Calculated properties

1. Pd3Ni (space group I4/mmm, No. 139): PBEsol (remark: without LO-TO splitting) highest Γ-point phonon frequency 239 cm^-1
2. Cd2STe(010) (space group Pmc2_1, No. 26), slab thickness = 15.0 Å: r2SCAN E_surf 0.3 J m-2
3. MgCd5S4Te2 (space group P3m1, No. 156), neutral S-site vacancy (V_S) (site 4 of 4), 36-atom simulation cell, with respect to the elemental phases: PET-OMAD-S (machine-learned potential) defect formation energy 2.7 eV
4. Sc2NiIn(110) (space group P4/mmm, No. 123), slab thickness = 6.7 Å: HSE06 (remark: doubtful: it includes the strain energy of another functional's geometry) E_surf 1.2 J m-2
5. Sc2In2GaN5(110) (space group C2/m, No. 12), slab thickness = 12.1 Å: r2SCAN conduction band minimum below the vacuum level 3.3 eV
6. Mg2LaPt2 (space group I4/mmm), Au substituting for Pt, 1 in 10: LDA (remark: doubtful: it includes the strain energy of another functional's geometry) substitution energy 0.5 eV
7. CuRh2O4 (space group I41/amd): r2SCAN density of states within about 0.4 eV of the Fermi energy 0.683 states/eV per atom, spin polarization P close to the Fermi level -46.06 %, largest local spin magnetic moment μ_spin 0.370 μ_B; vs experimental value: ordered moment = 0.56 μB (for Cu, reduced by quantum fluctuations, at 4 K, by neutron diffraction, on a powder)
8. AlBN2 (space group C222, No. 21), +3% biaxial epitaxial strain on (110), i.e. {100} referred to the cubic parent cell: PBEsol calculated maximum gap around the Fermi energy 2.237 eV, calculated gap between the highest occupied and lowest unoccupied levels 2.237 eV
9. Au7AgGa2Sb2 (space group I4/mmm, No. 139), neutral Au-site vacancy (V_Au) (12-fold site), 24-site supercell: HSE06 density of states within about 0.4 eV of the Fermi energy 0.368 states/eV per atom
10. Ta12Ag2Ir13 (space group C2, No. 5), pair in the far arrangement: r2SCAN+SOC density of states within about 0.4 eV of the Fermi energy 0.553 states/eV per atom
11. Cd2Zn2S3Te (space group R3m, No. 160): PBEsol lowest Γ-point phonon frequency excluding acoustic modes (imaginary reported as negative) 22.47 cm^-1
12. CoCuSn4(101) (space group P4/mmm, No. 123), slab thickness = 3.6 Å: HSE12s (remark: doubtful: it includes the strain energy of another functional's geometry) E_surf 0.2 J m-2
13. Ti2Ir6B (space group Fm-3m, No. 225): optB88-vdW density of states within about 0.4 eV of the Fermi energy 0.405 states/eV per atom
14. Co3Ga2Al (space group P4/mmm): PET-OMat-S (machine-learned potential) E_form -0.4 eV per atom
15. HfTi2Ge2 (space group P4/mbm, No. 127): PBEsol lowest Γ-point phonon frequency excluding acoustic modes (imaginary reported as negative) 82.84 cm^-1
16. Fe5O8, (110) film, about 10 Å thick, with Se for the outermost O: HSE06 net magnetization 1.2 μ_B/atom
17. Ca2Pd9Bi (space group P4/mmm, No. 123), neutral Ca-site vacancy (V_Ca), 24-atom simulation cell, with respect to the elemental phases: PBEsol defect formation energy 4.0 eV
18. Li4NpO5 (space group I4/m), neutral H interstitial, 30-atom cell: HSE06 (remark: doubtful) calculated maximum gap around the Fermi energy 2.192 eV
19. AlB4N4P (space group Cm, No. 8): PBEsol formation energy referenced to the Imm2 phases of B5N4P and Al5N4P 56.67 meV/atom
20. Ga2I3(100) (space group P2_1/c, No. 14), slab thickness = 12.8 Å: r2SCAN conduction band minimum below the vacuum level 3.4 eV
21. Sr5As3 (space group P6_3/mcm, No. 193), Si-on-As substitution (Si_As), substitution level 1/12: r2SCAN+D3(BJ)-ATM substitution energy 2.2 eV
22. ScTiIr (space group P31m, No. 157), neutral Sc-site vacancy (V_Sc), 27-site supercell: r2SCAN mean outward relaxation of the nearest neighbours around the defect -0.004 Å, largest displacement of a host atom 0.441 Å
23. IrCo4Ni3(11-20) (space group P3m1, No. 156), slab thickness = 3.8 Å: HSE06 (remark: doubtful: the cells may be in different spin or electronic states, so their differences needn't come from the stated change) density of states within about 0.2 eV of the Fermi energy 0.193 states/eV per atom, spin polarization P close to the Fermi level 17.34 %, largest local spin magnetic moment μ_spin 2.209 μ_B
24. Pb2HfZrO6 (space group R-3, No. 148): PBEsol median energy of optical transitions 5.980 eV
25. LaCr6S8 (space group R-3, No. 148): r2SCAN a-axis lattice constant 8.793 Å, c-axis length 11.07 Å
26. InAlSb2 (space group R3m, No. 160), Ge-on-Al substitution (Ge_Al) (site 2 of 2), substitution level 1/8: rVV10 (remark: doubtful) total spin moment per cell 0.261 μ_B, largest local spin magnetic moment μ_spin 0.033 μ_B
27. orthorhombic magnesium germanium nitride (space group Pna2_1, No. 33), Ta-on-Ge substitution (Ta_Ge), substitution level 1/8: rMGGAC total spin moment per cell 0.926 μ_B, largest local spin magnetic moment μ_spin 0.561 μ_B
28. TiCo2Al (space group Imm2, No. 44): HISS calculated electronic band gap 0.0 eV
29. HfZr3Ta2W2Si4 (space group Pm, No. 6): r2SCAN calculated electronic band gap 0.0 eV
30. Nb3Ru4In (space group R-3m, No. 166), Cu-on-Ru substitution (Cu_Ru) (next to 1 In, 7 Nb and 6 Ru), substitution level 1/16: optB88-vdW density of states within about 0.4 eV of the Fermi energy 0.763 states/eV per atom
31. Na2AgCl3 (space group I4/mmm, No. 139), neutral O in an interstitial position (O_i), 30-atom simulation cell, with respect to the elemental phases: r2SCAN+D4 (remark: doubtful: it includes the strain energy of another functional's geometry) defect formation energy 1.2 eV
32. Fe2Pt4Pd3(001) (space group C2/m, No. 12), slab thickness = 15.4 Å: PBEsol mean distance to the closest neighbouring atom 2.670 Å, z_max − z_min of the slab's atomic positions 14.41 Å, shortest nearest-neighbor distance 2.629 Å